First-principles data

With WC, we obtain for ordered MnAs<sub>0.5</sub>P<sub>0.5</sub> (space group P2<sub>1</sub>/c, monoclinic) (2 + 2 superlattice) (remark: doubtful: it includes the strain energy of another functional's geometry) an E<sub>form</sub> of -0.50 eV per atom.
With hybrid DFT (HSE06), we obtain for an ultrathin sheet of ordered AlSe<sub>0.5</sub>S<sub>0.5</sub> (two layers, turned 180°, Se over S) a calculated band gap of 2.57 eV.
In experiments on AgGaTe2 (I-42d), the formation enthalpy is -140.2 kJ/mol. Calculations on AgGaTe<sub>2</sub> (space group P3m1, trigonal) with DFT (PBEsol) yield an E<sub>form</sub> of -0.14 eV per atom.
With DFT (PBE), we obtain for ordered K<sub>0.25</sub>Na<sub>0.25</sub>Li<sub>0.5</sub>Cl<sub>0.5</sub>I<sub>0.5</sub> (space group R3m, rhombohedral) (1 + 1 superlattice) a harmonic average of the effective mass of holes over crystal directions of 0.818 m₀.
With DFT (PBEsol), we obtain for WReP<sub>2</sub> (space group Pmm2, orthorhombic) an a of 3.124 Å, a lattice parameter b of 3.248 Å, a lattice parameter c of 5.568 Å, a mass density of 12.70 g/cm³, an average nearest-neighbor distance of 2.430 Å and a mean W–neighbor distance (6 nearest neighbors) of 2.433 Å.
Experimentally, ScTlS2 (P63/mmc) has a band gap of 1.51 eV (optical). Calculations on ScTlS2 (space group R-3m) with HSEsol yield a calculated band gap of 1.20 eV.
Calculations on CoNiAgCuSn<sub>4</sub> (space group P2/m, monoclinic) (1 + 1 superlattice) with DFT (PBEsol) yield an atomic volume of 18.3 Å^3/atom.
With PBE+D3(BJ), we obtain for a sheet of Zn2AsBr (two layers, turned 180°, Br over As) an a of 4.117 Å, an average nearest-neighbor distance of 2.447 Å, a thickness between the outermost atoms of 10.88 Å and a vertical separation of the two layer centers of 7.260 Å.
With PBE+D3(BJ), we obtain for Zn2SeTe (space group P3m1) a harmonic average of the effective mass of holes over crystal directions of 0.218 m₀.
With DFT-LDA, we obtain for NbWMo (space group Fmm2) a mass density of 13.03 g/cm³, an average nearest-neighbor distance of 2.701 Å, an a of 3.159 Å, a lattice parameter b of 4.487 Å, a lattice parameter c of 13.40 Å and a mean Nb–neighbor distance (8 nearest neighbors) of 2.754 Å.
With DFT (r2SCAN), we obtain for a sheet of MoSeTe (two layers, turned 180°, Te over Mo) a calculated band gap of 0.82 eV.
In the lab, GeO2 (P42/mnm) shows a density of 6.239 g/cm³ (tetragonal, 298 K) and a = 4.407, c = 2.862 Å (diffraction). With DFT (PBEsol), we obtain for rutile GeO<sub>2</sub> a mass density of 6.106 g/cm³, an average nearest-neighbor distance of 1.890 Å, an a of 4.435 Å, a lattice parameter c of 2.893 Å and a mean Ge–neighbor distance (6 nearest neighbors) of 1.900 Å.
With GW (G0W0@PBE), we obtain for ordered In<sub>0.25</sub>Ga<sub>0.25</sub>Al<sub>0.5</sub>N (space group I-4, tetragonal) (1 + 1 superlattice) a calculated band gap of 3.08 eV.
With DFT-LDA, we obtain for an ultrathin sheet of MoTe<sub>2</sub> an E<sub>form</sub> of -0.26 eV per atom.
Measurements on AlN (P63mc) find a static permittivity of 8.5 (wurtzite, 300 K). Calculations on wurtzite AlN (space group P63mc) with DFT (PBEsol) yield a static k value of 8.6.
With RPBE, we obtain for PdPb<sub>4</sub> (space group Ccce, orthorhombic) (remark: doubtful: it includes the strain energy of another functional's geometry) an E<sub>form</sub> of -0.08 eV per atom.
Calculations on ZrNbTi<sub>2</sub>Ge<sub>4</sub> (space group Pmmm, orthorhombic) (1 + 1 superlattice) with DFT (PBEsol) yield a mean Nb–neighbor distance (12 nearest neighbors) of 2.876 Å.
With DFT (PBEsol), we obtain for Ga<sub>2</sub>Al<sub>2</sub>SiCO<sub>2</sub> (space group P3m1, trigonal) (2 + 2 superlattice) an atomic volume of 13.7 Å^3/atom.
With DFT (PBEsol), we obtain for WGaB (space group Cmcm, orthorhombic) a density of states within about 0.4 eV of the Fermi energy of 0.204 states/eV per atom.
Calculations on PtNiSiGe (space group Pm) (1 + 1 superlattice) with DFT-LDA yield an atomic volume of 13.8 Å^3/atom.
With DFT (PBEsol), we obtain for FeWSi2 (space group Amm2) a density of states within about 0.4 eV of the Fermi energy of 0.638 states/eV per atom, a spin polarization around the Fermi energy of -14.15 % and a max. atomic spin moment m<sub>s</sub> of 0.928 μ_B.
Calculations on RuCo<sub>4</sub> (space group C2/m, monoclinic) with DFT (r2SCAN) yield a net magnetic moment μ of 1.63 μ_B/atom.
With PW91, we obtain for GeNbCSn (space group P3m1, trigonal) a density of states within about 0.4 eV of the Fermi energy of 0.667 states/eV per atom.
Calculations on BaTaO3 (space group Pm-3m) with DFT (PBEsol) (remark: doubtful) yield a density of states within about 0.4 eV of the Fermi energy of 0.229 states/eV per atom.